DFT results

When Cs2AgInCl6 (Fm-3m) is measured, the highest zone-centre phonon is 298 cm⁻¹ (powder, Raman spectroscopy). We ran r2SCAN+rVV10 on Cs2AgInCl6 double perovskite (Fm-3m) and found that its highest vibration at Γ, without the longitudinal shift is 293 cm⁻¹, its strongest Raman line between 120 and 400 cm⁻¹ is 293 cm⁻¹, its scattering efficiency of the strongest Raman line between 120 and 400 cm⁻¹ is 1653.2 10⁻⁹ per cm and steradian, its scattering efficiency of all the Raman lines between 120 and 400 cm⁻¹, longitudinal ones aside is 1692.2 10⁻⁹ per cm and steradian and its share of the strongest Raman line between 120 and 400 cm⁻¹ in the spectrum's area is 98 %.
We ran DFT-r2SCAN on Hf2PS2 (P-3m1) and found that its formation energy is -1.62 eV per atom.
We ran a learned potential, on a structure that the potential relaxed and DFT didn't on tetragonal Nb4CuBe (P4/mcc) and found that its volume by a learned potential, on a structure that it relaxed and DFT didn't is 15.29 Å³ per atom, its formation energy by a learned potential, on a structure that it relaxed and DFT didn't is -0.013 eV per atom and its energy above rivals by a learned potential, on a structure that it relaxed and DFT didn't is 48 meV per atom.
When Y2AlSi3 (P6/mmm) is calculated with DFT-PBEsol, the volume is 19.0 Å³ per atom.
We ran DFT-r2SCAN on rhombohedral PtAu (R-3m) and found that its resistivity at 300 K of a square wire 8 nm wide in r2SCAN is 12.1 μΩ cm.
When Ca2PbSb2 (P-3m1) is calculated with DFT-r2SCAN, the density is 5.29 g/cm³, the energy above competing phases is 107 meV/atom, the cohesive energy is 3.19 eV/atom and the states at Fermi level is 0.05 per eV per atom.
We ran DFT-r2SCAN on orthorhombic IrBe2Si (Pmmn) and found that its computed band gap is 0.00 eV.
When tetragonal NaAgCl2 (P4/mmm) is calculated with DFT-HSE06, the computed band gap is 2.88 eV.
We ran DFT-r2SCAN on monoclinic NiP2 (C2/c) and found that its mean linear thermal expansion at 300 K in the full quasi-harmonic approximation by r2SCAN is 4.1 10⁻⁶/K and its share of the positive part of the expansion at 300 K that modes with a negative Grüneisen parameter cancel, by r2SCAN is 13 %.
We ran DFT-PBEsol on trigonal CsCaAuHg3 (P3m1) and found that its resistivity at 300 K of a square wire 8 nm wide is 43.3 μΩ cm.
We ran r2SCAN+rVV10 on tetragonal Tl2CdSnSe4 (I-42m) and found that its volume is 27.9 Å³ per atom.
In experiments on Ga2S3 (Cc), the cohesive energy is 3.92 eV per atom (heats of formation). In experiments on Ga2S3 (β), the density is 3.63 g/cm³ (300 K). When orthorhombic gallium sesquisulfide (Imm2) is calculated with r2SCAN+rVV10, the density is 3.65 g/cm³, the energy above competing phases is -33 meV/atom and the cohesive energy is 3.87 eV/atom.
We ran DFT-r2SCAN on orthorhombic antimonyl iodide (Cmce) and found that its hole mass in the heaviest direction is 2.80 mₑ, its holes' distance to the next band at their edge is 0.11 eV, its electrons' least distance to the next band, among the states near their edge is 0.00 eV, its holes' least distance to the next band, among the states near their edge is 0.00 eV, its distance from the electrons' edge to the other spin's is 0.00 eV and its distance from the holes' edge to the other spin's is 0.00 eV.
When trigonal Rb2Zr5Se6S2 (P-3m1) is calculated with DFT-r2SCAN, the volume is 24.2 Å³ per atom.
We ran r2SCAN+rVV10, for the best-conducting or the mean polarisation on KLi2Ni2N2 (Cmmm) and found that its photon energy at which transitions between bands give an ε2 of 1 for the best-conducting or the mean polarisation is 1.17 eV and its energy of the lowest plasmon for the best-conducting or the mean polarisation is 4.20 eV.
We ran phonons alone in r2SCAN, at 300 K on tetragonal Mg2CdIn (P4/mmm) and found that its mean free path of electrons at 300 K in r2SCAN is 16.4 nm.